First-principles data

## La₃Ni₂N₆ (space group I4/mmm), at a pressure of 3 GPa
DFT (PBEsol) results
remark: doubtful: the average over energy may be far from the value at the Fermi level itself, and can even change the other way
density of states within about 0.4 eV of the Fermi level: 0.656 states/eV per atom

## Au₂In₂Sb (space group P-3m1), +1% isotropic strain within the (0001) plane
r2SCAN meta-GGA results
volume: 24 Å³/atom

## AgGaOS (space group P2₁/c)
HSE06 hybrid DFT results
calculated band gap: 1.8 eV

## rhombohedral BiAlO₃ (space group R3c)
r2SCAN meta-GGA results
lattice constant a: 5.369 Å
lattice constant c: 13.32 Å
density: 8.504 g/cm³
mean distance to the nearest neighbour: 1.961 Å
lab value: a = 5.375, c = 13.391 Å (powder), density 8.201 g/cm³ (perovskite, from unit-cell volume)

## Sr₂Zr₃O₈ (space group C2/m), at a pressure of 4 GPa
RS-DDH results
calculated band gap: 6.5 eV

## Mg₃Pd₄Sn₂ (space group P-3m1)
r2SCAN meta-GGA results
density of states within about 0.2 eV of the Fermi level: 0.286 states/eV per atom

## SrFeBi₂O₆ (space group R3), [0001] axis strained uniaxially by +1%
B1WC results
net magnetic moment: 0.4 μB/atom

## ordered Mg₀.₅Zn₀.₅O (space group Cm), +1.6% (001) biaxial strain, out-of-plane dimension fixed
HSE06@PBE results
calculated smallest direct gap: 3.537 eV
lab value: Mg0.5Zn0.5O (alloy, P63mc): band gap 4.5 eV (film)

## Ti₂Nb₄Ni₉ (space group Cm)
GAM results
density of states within about 0.4 eV of the Fermi level: 1.026 states/eV per atom

## VRh₂ (space group I4/mmm), with the lattice vectors of CrRh₂
r2SCAN meta-GGA results
mean distance to the nearest neighbour: 2.568 Å
mean distance from the V site to its 12 nearest neighbours: 2.601 Å

## MgHfNi₄ (space group F-43m)
SevenNet-l3i5 (machine-learned potential) results
volume: 13 Å³/atom

## VHf₂SSe₅ (space group Cm)
r2SCAN meta-GGA results
net magnetic moment: 0.1 μB/atom

## V₆GePb (space group Pm-3), at a pressure of 6 GPa
PET-OMat-S (machine-learned potential) results
volume: 14 Å³/atom

## Sr₇In₃O₂ (space group Cmmm)
vdW-DF3-opt2 results
calculated band gap: 0.0 eV

## HfSn₃Se₈ (space group P-3m1)
DFT-LDA results
volume: 25 Å³/atom

## tetragonal yttrium oxide chloride (space group P4/nmm)
sX-LDA results
calculated smallest direct gap: 6.050 eV

## Sr2W3O8 (space group C2/m)
DFT (PBEsol) results
remark: doubtful: a missing or small moment may come from starting with too little spin, or none
density of states within about 0.4 eV of the Fermi level: 0.138 states/eV per atom

## MgY₂ (space group I4/mmm), with the lattice vectors of MgLa₂
r2SCAN+rVV10 results
density of states within about 0.2 eV of the Fermi level: 1.600 states/eV per atom
mean Fermi velocity: 1.972 10⁵ m/s

## PbZnSeTe (space group Cc)
r2SCAN meta-GGA results
remark: doubtful: this method may have relaxed the cell to another structure than the given one
hole mass (harmonic mean over directions): 0.491 m_e

## Ru4Ni (space group Immm)
DFT-LDA results
remark: doubtful: it includes the strain energy of another functional's geometry
formation energy: 0.1 eV/atom

## CrOs₃ (space group Pmmn)
AM05 results
density of states within about 0.2 eV of the Fermi level: 0.801 states/eV per atom

## SnIrF₆ (space group R-3)
SevenNet-l3i5 (machine-learned potential) results
shear modulus (Hill average): 8.55 GPa
Young's modulus (Hill average): 21.09 GPa
elastic constant C11: 20.90 GPa
elastic constant C12: 1.58 GPa
elastic constant C13: 14.55 GPa
elastic constant C33: 37.41 GPa

## Sr₂CdPd₄Sb₃ (space group P-4m2)
PET-OMat-S (machine-learned potential) results
remark: without LO-TO splitting
highest zone-center phonon frequency: 183 cm-1

## Cu2ZnGeSTe3 (space group Amm2)
r2SCAN meta-GGA results
formation energy: -0.3 eV/atom